Compound, Space group, Case, Functional, Volume [Å³/atom], experimental value
WSiC2, I-42d, (001) in-plane biaxial strain of +2%, MACE-MPA-0 (machine-learned potential), 11.8, -
Zn3TlPAs2, P-6m2, -, r²SCAN, 21.7, -
Si7Ge, P-43m, -, LDA, 20.2, -
WMo2VTe8, Pm, +1.2% biaxial strain in the (001) plane, PBE+D3(BJ), 24.2, -
cassiterite (stannic oxide), -, -, BLYP, 13.0, volume 11.92 Å³/atom (diffraction)
SrGaGeH, P3m1, +1% biaxial strain in the (10-10) plane, r²SCAN, 19.6, -
Al4As3 (aluminum arsenide), R-3m, -, PET-OMat-S (machine-learned potential), 19.2, -
Cd3SeTe2, I-4m2, at 4.5 GPa, GGA-PBEsol, 29.6, -